First-principles data

Formula	Symmetry	Functional	Result	experiment
Sn2Pt2Sc	P21/m	DFT (r2SCAN)	volumetric mass density 10.82 g/cm³; atomization energy per atom 5.23 eV per atom; DOS(EF) 0.366 per eV per atom	-
Co8Ni4P5	I4/m	DFT (PBE)	net magnetization 0.00 Bohr magnetons per atom	-
RuSrO3	I4/mmm	DFT (r2SCAN)	computed energy gap 0.00 eV	RuSrO3 (phase not stated): band gap = 0 eV (metallic, no gap)
AlInK2S4	I-4	r2SCAN+rVV10	enthalpy of formation -1.30 eV per atom	-
Lu14Na4K5RbO26	Pm	r2SCANh	volume per atom 14.3 Å³ per atom	-
cubic double perovskite AgBa2IO6	-	HSE06, on r2SCAN+rVV10's cells	pressure derivative of the energy gap calculated with HSE06 -27 meV per GPa; volume deformation potential aV of the HSE06 gap 2.88 eV	-
Al2PdRu	Fm-3m	DFT (r2SCAN)	net magnetization 0.00 Bohr magnetons per atom	-
Ba2OTe	P3121	hybrid DFT (HSE06)	net magnetization 0.00 Bohr magnetons per atom	-
RuAuBaO5	Cmcm	DFT (r2SCAN)	net magnetization 0.00 Bohr magnetons per atom	-
LiNaB2O4	P21/c	r2SCAN+rVV10	enthalpy of formation -2.50 eV per atom	-
A-type Lu2O3	-	hybrid DFT (HSE06)	enthalpy of formation -3.58 eV per atom	Lu2O3 (body-centred cubic, Ia-3): formation enthalpy = -448.9 kcal/mol (298.15 K)
ZrFe5Pt4	P4/m	DFT (r2SCAN)	maximum magnetic moment on an individual atom 3.14 μ_B; Js 1.26 T; absolute DOS spin polarization at EF 69 %; ferromagnetic stabilization energy relative to the lowest competing magnetic order 72 meV per magnetic atom	-
MoO5Se	Cc	r2SCAN+U	volume per atom 15.9 Å³ per atom	-
BeCO3	Ama2	DD-r2SCANH	computed energy gap 10.91 eV	-
MoMnCuO5	C2/c	r2SCAN+U	volume per atom 13.1 Å³ per atom	-
CaNaSb	P-62m	vdW-DF3-opt2	net magnetization 0.00 Bohr magnetons per atom	-
Ca2Si	Fm-3m	derived from diffusion Monte Carlo on cohesion (with LDA's fixed nodes, against r2SCAN)	cohesive-energy reduction from diffusion quantum Monte Carlo 0.20 eV per atom	-
Li10Tl5Bi3Sb2	R-3m	DFT (PBE)	net magnetization 0.00 Bohr magnetons per atom	-
NaHPO3F	Cc	DD-r2SCANH	computed energy gap 10.62 eV	-
Cr3La2O9	C2/m	DFT (r2SCAN)	net magnetization 0.00 Bohr magnetons per atom	-
IrInS3	P21/c	DFT (r2SCAN)	compression modulus 117 GPa	-
MgBe2N2	P-3m1	diffusion Monte Carlo on cohesion (with LDA's fixed nodes)	atomisation energy per atom calculated with diffusion QMC 4.79 eV per atom	-
LaBiCu2S4	P-1	DFT (PBE)	net magnetization 0.00 Bohr magnetons per atom	-
HBO2	P212121	an optimally tuned hybrid (PBE-based)	computed difference between the minimum direct gap and the fundamental gap with the optimally tuned hybrid functional 0.00 eV; optimally tuned short-range exact-exchange fraction 36.3 %; spread of the Wannier function used for tuning 1.50 Å²	-
GaNiYGe2	Cmmm	DFT (r2SCAN)	enthalpy of formation -0.60 eV per atom	-
MoW3B2	Fmm2	DFT (r2SCAN)	volumetric mass density 15.14 g/cm³; decomposition energy (negative if stable) 23 meV atom⁻¹; atomization energy per atom 7.27 eV per atom; DOS(EF) 0.57 per eV per atom	-
Pb3Cs4P4S15	P1	DFT (r2SCAN)	volume per atom 30.6 Å³ per atom	-
KGdAg4	F-43m	DFT (r2SCAN)	volume per atom 22.6 Å³ per atom	-
β-SrSi2	I41/amd	the RPA on formation and cohesion (on PBEsol's orbitals)	RPA energy of formation ΔEf -0.36 eV per atom; cohesive energy E_coh from ACFDT-RPA 3.76 eV per atom	formation enthalpy = -120.9 kJ/mol (298 K, Knudsen effusion mass spectrometry and weight loss)
Cd2Rb2Br5Cl	P4/m	HSE06, on PBEsol's cells	HSE06 bandgap pressure coefficient dE_g/dP 125.2 meV per GPa	-
ZnYCsTe3	Cmcm	HSE06, on r2SCAN+rVV10's cells	HSE06 bandgap pressure coefficient dE_g/dP -104.9 meV per GPa; volume deformation potential aV of the HSE06 bandgap 2.27 eV	-
Bi2YO4I	P4/mmm	hybrid DFT (HSE06)	computed energy gap 2.29 eV	-